HSE06 hybrid DFT predicts that monoclinic Li2AcAlSe3S (Cm) has a theoretical band gap of 3.12 eV. Measurements on ZrO2 (monoclinic, P21/c) find a band gap of 5.83 eV (direct). revTPSS gives anatase-type ZrO2 (I41/amd) a theoretical band gap of 4.05 eV. N12-SX predicts that tetragonal Mg3BN3 (P4/mmm) ((001) plane strained biaxially by -2%) has a theoretical band gap of 1.64 eV. Experimentally, unstrained SiC (2H, P63mc) has a band gap of 3.33 eV (indirect, exciton gap). B1WC predicts that 2H-SiC (ε_[1-100] = -1.6%, uniaxial) has a theoretical band gap of 3.02 eV. When ZnSiP2 (chalcopyrite, I-42d) is measured, the band gap is 2.1 eV (earlier experiments on single crystals). HSE12s predicts that chalcopyrite ZnSiP2 (I-42d) (-2% uniaxial strain along [110]) has a theoretical band gap of 2.04 eV. r2SCAN meta-GGA predicts that trigonal TaNi2P2 (P-3m1) has a theoretical band gap of 0.00 eV. DFT-LDA predicts that rhombohedral CdAl4P4Te (R3m) (ε_[11-20] = -1%, uniaxial) has a theoretical band gap of 0.00 eV. HSE12s gives tetragonal BaMg2Ag2 (I4/mmm) a theoretical band gap of 0.00 eV. DD-r²SCANH gives tetragonal ZnCdS2 (P-4m2) a theoretical band gap of 3.05 eV. r2SCAN meta-GGA predicts that Ti3Ag (Pm-3n) (-1% biaxial strain in the (001) plane) has a theoretical band gap of 0.00 eV. HSE06+D3(BJ) gives W2CSe2 (R-3m) a theoretical band gap of 0.00 eV. LDA+U predicts that tetragonal CaRhGa (P4/nmm) has a theoretical band gap of 0.00 eV. WC predicts that YAgSSe (Cmm2) (+0.75% uniaxial strain along [010]) has a theoretical band gap of 0.83 eV. HSE06 hybrid DFT predicts that orthorhombic BaZnPt2O6 (Amm2) has a theoretical band gap of 2.37 eV. HISS gives SnGeAs2 (I-42d) (on the lattice of ZnGeAs2) a theoretical band gap of 0.00 eV. DFT-LDA gives rhombohedral PbBi2TiO6 (R3) a theoretical band gap of 1.87 eV. In experiments on unstrained BN (zincblende, F-43m), the band gap is 6.4 eV (300 K). HSE06 hybrid DFT gives zinc blende BN (ε_[001] = +2.4%, uniaxial) a theoretical band gap of 5.52 eV. HSE06 hybrid DFT gives tetragonal HfPb2SiO8 (I-4m2) a theoretical band gap of 2.34 eV. rSCAN predicts that rhombohedral MgAl2B6 (R-3m) has a theoretical band gap of 0.00 eV. HISS predicts that monoclinic SnGe2Si2 (Cm) has a theoretical band gap of 0.80 eV. When unstrained CdSiP2 (chalcopyrite, I-42d) is measured, the band gap is 2.2 eV (298 K). HSE06 hybrid DFT gives tetragonal CdSiP2 (I-42d) (+2% (100) biaxial strain, out-of-plane dimension fixed) a theoretical band gap of 2.14 eV. DD-RSH-CAM gives orthorhombic MgCd3Te4 (Amm2) a theoretical band gap of 2.16 eV. In the lab, NbO2F (alloy, Pm-3m) shows a band gap of 3.2 eV. RS-DDH predicts that monoclinic NbO2F (Cc) has a theoretical band gap of 4.29 eV. DFT (PBEsol) predicts that tetragonal TiTa2Mo5 (I4/mmm) has a theoretical band gap of 0.00 eV.